First-principles data

r2SCAN gives LiTiPtAl [F-43m] a volume per atom of 14.3 Å³ per atom.
PET-OMat-S (machine-learned potential) gives L12-ordered CoPt₃ a volume per atom of 14.6 Å³ per atom. As measured, it has a volume of 14.06 Å³/atom (diffraction).
LDA gives Sc₃Tl₂InTe₆ [C2/m] a volume per atom of 28.4 Å³ per atom.
PBEsol predicts that RuPd₂NiGe₂ [P4̄m2] has a volume per atom of 14.1 Å³ per atom.
LDA+U gives nickel(II) perrhenate [P3̄m1] a volume per atom of 14.7 Å³ per atom.
r2SCAN+SOC predicts that SnGeP₂ [I4̄2d] has a volume per atom of 22.7 Å³ per atom.
r2SCAN+SOC gives V₂AuCu [P4/mmm] a volume per atom of 13.7 Å³ per atom.
optPBE-vdW predicts that Sb₄Se₃ [R3̄m] (uniaxial [11̄00] strain of +2%) has a volume per atom of 29.9 Å³ per atom.
HSE06 predicts that KLu₂FeO₆ [R3̄] has a volume per atom of 13.7 Å³ per atom.
r2SCAN predicts that Nb3Ta [Fm-3m] has a volume per atom of 18.0 Å³ per atom.
r2SCAN gives AlIn5P6 [P-31m] a volume per atom of 20.3 Å³ per atom.
r2SCAN gives Ca₃MgN [Pm3̄m] a volume per atom of 25.0 Å³ per atom.
PBEsol gives Hf2InC [R3m] a volume per atom of 17.2 Å³ per atom.
SCAN predicts that NaGeP [R3m] has a volume per atom of 21.4 Å³ per atom.
r2SCAN predicts that Sc₃GeSe₂ [Immm] (uniaxial [100] strain of -3%) has a volume per atom of 20.3 Å³ per atom.
rev-vdW-DF2 gives Janus SnSSe [P3m1] (+1% uniaxial strain along [11-20]) a volume per atom of 24.8 Å³ per atom.
r2SCAN gives YAlTe₃ [P2₁/m] a volume per atom of 36.2 Å³ per atom.
r2SCAN predicts that AlB2-type zirconium boride [P6/mmm] (-1% equibiaxial strain in (101̄0)) has a volume per atom of 10.1 Å³ per atom. Experimentally, unstrained ZrB2 (P6/mmm) has a volume of 10.18 Å³/atom (diffraction).
PBEsol predicts that CdSnSiO₅ [C2/c] has a volume per atom of 12.2 Å³ per atom.
HSE06 predicts that Mg₂SiSn [I4/mmm] has a volume per atom of 20.4 Å³ per atom.
LDA gives Cs₂LiBiBr₆ [Fm3̄m] a volume per atom of 31.8 Å³ per atom.
r2SCAN predicts that HfAgSn₂ [P4/mmm] has a volume per atom of 21.2 Å³ per atom.
r2SCAN gives RuCuBi₂O₆ [R3] (2 GPa) (remark: not the ground state) a volume per atom of 12.4 Å³ per atom.
SCAN+rVV10 gives SnGeTe₂ [P4/mmm] a volume per atom of 28.7 Å³ per atom.
r2SCAN gives Ga₄AlNSb₄ [R3m] a volume per atom of 25.6 Å³ per atom.
r2SCAN gives Pt₃Au₂Cu [P3̄m1] a volume per atom of 15.4 Å³ per atom.
HSE06 predicts that ScGaN2 [Cm] (+1% uniaxial strain along [010]) has a volume per atom of 12.5 Å³ per atom.
PBEsol gives LiTiNO [Pmmn] a volume per atom of 8.9 Å³ per atom.
r2SCAN+rVV10 gives Sr2Cu2HgO2Se2 [I4/mmm] a volume per atom of 18.5 Å³ per atom.
WC predicts that NiAs-type MgSe [P63/mmc] (+3% biaxial strain in the (0001) plane) has a volume per atom of 21.4 Å³ per atom.
PET-MAD-S 1.6+D3(BJ) (machine-learned potential) predicts that Zr3TiF8 [R3m] has a volume per atom of 13.4 Å³ per atom.
PBEsol predicts that KCo2P2 [I4/mmm] has a volume per atom of 17.1 Å³ per atom.